First-principles data

crystal  symmetry  case  theory  remark  result  experiment
In2SiGeO7  Cm  -  PBEsol  -  average volume per atom 12.5 Å3/atom  -
In3Ge2  R-3m  -  rVV10  -  ΔEf 0.17 eV atom⁻¹  -
NaHF2  R-3m  -3.6% uniaxial strain along [0001]  PBE+D3(BJ)  -  average volume per atom 12.3 Å3/atom  unstrained NaHF2 (R-3m): volume = 11.98 Å³/atom (diffraction)
W2MnGa12  Cm  -  PBE  -  average volume per atom 16.2 Å3/atom  -
Sc2InAlO6  R3  23% unlike-species pairs, R3 ordering  LDA  -  ΔEf -3.27 eV atom⁻¹  -
MoSeTe  P-6m2  +0.75% equibiaxial strain in (0001)  LDA  -  strain-induced change in total energy 1.520 meV/atom; average of the two in-plane principal stresses (tension taken as positive) 1.442 GPa  -
Ir3Co7  P3m1  +1% biaxial strain in the (0001) plane  PBEsol  -  εzz (z normal to the (0001) plane) -0.635 %  -
GaAlN2  Ima2  -  HSE06@PBE  -  calculated VBM–CBM gap 3.90 eV  -
TaWS2Se2  P3m1  -  vdW-DF-C09  -  calculated VBM–CBM gap 0.00 eV  -
VW2GeSi5  I4mm  -  PBE  -  D(E) averaged from about 0.2 eV below to about 0.2 eV above EF 0.282 states/eV per atom  -
La2MnSnO6  C2/m  -1% strain applied along the [100] axis  PBEsol  -  calculated VBM–CBM gap 0.60 eV  -
ZnO  P42/mnm  +2% strain applied along the [001] axis  RPBE  without LO-TO splitting  highest-frequency Γ mode without LO–TO splitting 540 cm^-1  unstrained ZnO (P63mc): highest zone-centre phonon = 551.7 cm⁻¹ (single crystal, 10 K, inelastic neutron scattering)